formula	space group	system	functional	remark	theoretical smallest direct gap [eV]	observed
Al1 O4 Ta1 (001) surface	C2/m, monoclinic	12.3 Å film	DFT-PBEsol	-	4.014	-
B1 C2 P1 (110) surface	P222₁, orthorhombic	5.7 Å film	GLLB-SC	-	0.484	-
wurtzite AlN (11-20) surface	-	9.4 Å film	HSE03	-	3.948	bulk AlN (P63mc): band gap 5.9 eV
chalcopyrite CuGaSe2	I-42d	(110) surface, 7.9 Å film	HSE06+D3(BJ)	-	2.185	bulk CuGaSe2 (I-42d): band gap 1.63 eV
Hf1 S4 Sn1	P2/m, monoclinic	-	r2SCAN+rVV10	-	1.133	-
InI	Cmcm	(001) surface, 11.7 Å film	DFT-PBE	-	1.781	-
BeGePAs	R3m	(11-20) surface, 9.4 Å film	r2SCAN+D3(BJ)	doubtful: the gap is so narrow that the bands may be crossed or inverted	0.287	-
antifluorite Na₂Se (110) surface	-	14.5 Å film	HSE06@PBE	-	2.858	-
zinc-blende InSb (110) surface	-	18.8 Å film	DFT (r2SCAN)	-	0.513	bulk InSb (ZnS type, F-43m): band gap 0.17 eV (298 K)
Mo1 S1 Se1	P6₃mc, hexagonal	-	DFT (r2SCAN)	-	1.706	-
wurtzite BeTe (11-20) surface	-	16.0 Å film	hybrid DFT (HSE06)	-	2.978	bulk BeTe (F-43m): smallest direct gap 4.1 eV (298 K)
Al2 In1 N3 (11-20) surface	P3m1, trigonal	9.8 Å film	PBEsol+D3(BJ)	-	1.109	-
delafossite AgAlO₂	R-3m, rhombohedral	-	HSE06@PBE	-	4.242	-
Al2 N1 P1 (11-20) surface	P3m1, trigonal	5.2 Å film	DFT-PBEsol	-	1.575	-
anatase-type ZrO2	I41/amd	(110) surface, 7.0 Å film	HSE06@PBE	-	5.295	bulk ZrO2 (monoclinic, P21/c): smallest direct gap 5.3 eV (electron energy loss spectroscopy)
Pb4 S1 Se2 Te1 (100) surface	C2/m, monoclinic	21.3 Å film	DFT-PBE	-	0.679	-
alpha-quartz SiO₂ (0001) surface	P3₂21, trigonal	5.5 Å film	DFT-PBEsol	-	3.525	bulk SiO2 (P42/mnm): optical gap 8.75 eV (single crystal, 290 K, optical absorption threshold)
cryolite-type Na₃ScCl₆ (010) surface	-	7.2 Å film	DFT-PBE	-	3.663	-
GaAl2P3	Imm2	(010) surface, 17.4 Å film	DFT-PBEsol	-	1.598	-
Au2 Ge2 Mg1 Ti1 (11-20) surface	R3m, rhombohedral	6.4 Å film	DFT-PBE	doubtful: the gap is so narrow that the bands may be crossed or inverted	0.150	-
tetragonal YOCl	P4/nmm	(100) surface, 5.9 Å film	DFT (LDA)	-	3.234	-
CuBiSCl2	Cmcm	(100) surface, 4.0 Å film	DFT-PBE	-	1.594	bulk CuBiSCl2 (orthorhombic Cmcm): band gap 1.25 eV (powder, UV-vis-NIR diffuse reflectance)
As2 Ga3 P1 (100) surface	Imm2, orthorhombic	7.9 Å film	HSE03	-	1.765	-
Cl3 Li2 Mo6 P3	Pm, monoclinic	atomically thin sheet, 1 layer	PBE+D3(BJ)	-	0.180	-
Be1 S3 Zn2	P3m1, trigonal	-	HSE06@PBE	-	4.011	-
ordered Mg₀.₅Cd₀.₅Te (11-20) surface	P3m1, trigonal	9.1 Å film	HSE06@PBE	-	2.809	-
B1 ZnO	-	-	WC	-	2.250	ZnO (P63mc): band gap 3.37 eV (300 K)
rock-salt PbSe (001) surface	Fm-3m, cubic	18.5 Å film	DFT-PBE	-	0.742	bulk PbSe (rocksalt, Fm-3m): smallest direct gap 0.29 eV (300 K, direct)
cotunnite-type CaH₂ (010) surface	-	7.1 Å film	PBE0@PBE	doubtful: the step to a band edge, which was taken from another method's bands, may not hold here	4.731	-
SiGeO4	P21	(100) surface, 4.4 Å film	TPSS	-	4.415	-
O4 Sn3 Zn1	I4mm, tetragonal	-	B3LYP	-	3.244	-
CdMgSTe	P3m1	-	HSE06@PBE	-	1.409	-